First-principles data

crystal; symmetry; system; theory; remark; result; experiment
CsLiTa2O6; P4/mmm; -; DFT (PBEsol); doubtful; harmonic average of the effective mass of holes over crystal directions 0.980 mₑ; -
Al3AsSb2; Imm2, #44; -; DFT (LDA); -; longest Sb–X distance (X = first-shell neighbor) 2.653 Å; -
VNbO4; Cmmm; +1.6% biaxial strain in the (001) plane, other dimensions held; PET-OMat-S (machine-learned potential); -; "strain energy Es 6.957 meV per atom; average in-plane normal stress (+ tensile, − compressive) 5.726 GPa"; -
In2GeSiO7; Cm; +2.4% biaxial strain in the (010) plane; DFT (PBE); -; "longest O–X distance (X = first-shell neighbor) 1.777 Å; relative change in the (010) interplanar spacing -2.606 %"; -
GeBi2Sb2Se7; P3m1, #156; -; rVV10; without LO-TO splitting; highest Γ-point phonon frequency 186 cm-1; -
TiTaGe2Si2; F222, #22; [100] axis strained uniaxially by -0.75%; DFT (r2SCAN); -; "mean density of states in a window of roughly ±0.2 eV centred on EF 0.268 states/eV per atom; strain energy Es 0.850 meV per atom; applied uniaxial stress (σ > 0 for tension) -2.365 GPa"; -
GaInAsSb; C2/m, #12; -; PW91; -; volume 24.3 A^3/atom; -
LiF; -; +1% (001) biaxial strain; DFT (PBE); -; "strain energy Es 0.533 meV per atom; average in-plane normal stress (+ tensile, − compressive) 1.155 GPa"; -
CaO; -; -; DFT (LDA); -; computed band-gap energy 3.45 eV; band gap 7.0 eV
MgCd2ZnO4; P3m1, #156; -; SevenNet-0 (machine-learned potential); -; "single-crystal elastic constant C44 19.63 GPa; ν_VRH 0.387; polycrystalline longitudinal sound velocity 5.006 km s⁻¹; transverse acoustic velocity vT in polycrystalline form 2.148 km s⁻¹; ΘD (elastic) 295.6 K"; -
Ga4Se3S; P3m1; -; HSE06@PBE; -; computed Eg (direct) 1.677 eV; -
YHF; F-43m; at 12 GPa; DFT (PBE); without LO-TO splitting; highest Γ-point phonon frequency 1053 cm-1; -
Ir4CoCu4Al7; Cmm2, #35; -; DFT (LDA); -; "cell parameter a 5.037 Å; b lattice parameter 7.924 Å; c-axis lattice parameter 10.31 Å; theoretical density 10.26 g cm⁻³; nearest-neighbor distance averaged over all atoms 2.512 Å; shortest Al–neighbor distance in the first coordination shell 2.502 Å"; -
Eu2Nd3Hg3; P63/mcm; -; PBE+U; -; volume 32.2 A^3/atom; -
HfZrO4; Pc, #7; -2% (100) biaxial strain; DFT (PBEsol); -; volume 11.2 A^3/atom; -
HfSnSi2O8; I-4m2, #119; -; MACE-MPA-0 (machine-learned potential); -; single-crystal elastic constant C44 85.29 GPa; -
4H-SiC; -; -; GW (G0W0@PBE); -; computed band-gap energy 3.11 eV; band gap 3.26 eV (4H polytype)
Hg2SSe; P3m1, #156; -; Stillinger-Weber (force field); -; "isotropic shear modulus μ (Hill approximation) 21.30 GPa; Hill Young's modulus EH 57.09 GPa; single-crystal elastic constant C11 89.76 GPa; single-crystal elastic constant C12 46.86 GPa; single-crystal elastic constant C13 42.13 GPa; single-crystal elastic constant C33 93.58 GPa"; -
TiCo2Al2; I4/mmm; +2% biaxial strain in the (001) plane; DFT (PBE); -; volume 13.5 A^3/atom; -
rhombohedral CrCl3; R-3, #148; -; HSEsol; -; computed band-gap energy 3.90 eV; optical gap 1.76 eV (single crystal, low-temperature absorbance)
Ag5CuSn2; Pmm2, #25; [100] axis strained uniaxially by +3%; PBE+D3(BJ); -; computed band-gap energy 0.00 eV; -
SbSi2TaO8; I-4m2; -; HSE06@PBE; -; computed Eg (direct) 2.304 eV; -
YInAlGaO6; R3, #146; -; DFT (r2SCAN); -; harmonic average of the effective mass of holes over crystal directions 2.142 mₑ; -
Sr2ZrTiO6; Fm-3m; -; revPBE; -; computed band-gap energy 2.46 eV; -
Ba2ZrTiO6; P4/mmm; -0.5% biaxial strain in the (100) plane; DFT (PBEsol); -; "strain energy Es 0.894 meV per atom; average in-plane normal stress (+ tensile, − compressive) -1.835 GPa"; -
In3GaTe4; I422, #97; [001] axis strained uniaxially by -1.6%; DFT (PBEsol); -; "strain energy Es 1.441 meV per atom; applied uniaxial stress (σ > 0 for tension) -0.958 GPa"; -
YSiGeTaO8; I-4m2; -; DFT (LDA); -; volume 11.2 A^3/atom; -
Na6Cl5Br; Cmmm; -1% biaxial strain in the (010) plane; rev-vdW-DF2; -; computed band-gap energy 4.80 eV; -
ZrSSe; -; sheet, lattice fixed to that of PtSSe; hybrid DFT (HSE06); doubtful; EA 4.99 eV; -
Zr2MoCN2; P3m1, #156; -; DFT (PBEsol); -; volume 11.3 A^3/atom; -
Mg4HfZrO8; C2/m, #12; -; DFT (r2SCAN); -; electron effective mass m* 1.20 mₑ; -
Al3PAs2; P3m1, #156; lattice fixed to that of Ga3PAs2; DFT (PBE); -; electron effective mass m* 0.33 mₑ; -